DFT results

At the HSE06 level, the ordered In₀.₇₅Ga₀.₂₅P (100) surface in I4̄2m (14.4 Å slab) shows an E_surf of 1.0 J m-2.

According to r²SCAN, Br incorporated on the Te sublattice in Zr₇Te in Fm3̄m (sublattice concentration 1/4) has an a-axis length of 8.981 angstrom, an average bond length at the dopant site (12 nearest neighbors) of 3.212 angstrom and a per-atom volume change ΔV/V0 of 0.174 %.

At the r²SCAN level, TaCo2Al in Fm-3m shows a DOS within ~0.4 eV of EF of 0.209 states/eV per atom, a spin polarization near EF of 97.53 % and a largest atomic spin magnetic moment of 1.171 μB. Experimentally, it has an ordered moment of 0.75 μB (for Co).

At the WC level, Zr₂AuAl₂ in P4/mbm (remark: doubtful: it includes the strain energy of another functional's geometry) shows a formation energy per atom of -0.6 eV per atom.

At the HSE06 level, CaAgAsO4 in Cmcm shows a calculated maximum gap around the Fermi energy of 3.161 eV and a calculated occupied-unoccupied gap of 3.161 eV.

According to MS0, BeCd₂SeTe₂ in I4̄m2 has a directionally averaged hole effective mass (harmonic mean) of 0.264 m0.

At the PBEsol level, a neutral N monovacancy (next to 3 Ca and 3 Sn) in ordered CaSn₀.₇₅Ge₀.₂₅N₂ in R3̄m (32-atom cell, μi = μi(pure element)) shows a formation energy E_f of 2.5 eV.

At the r²SCAN level, the Hg₃STe₂ (100) surface in Imm2 (11.2 Å slab) shows an E_surf of 0.2 J m-2.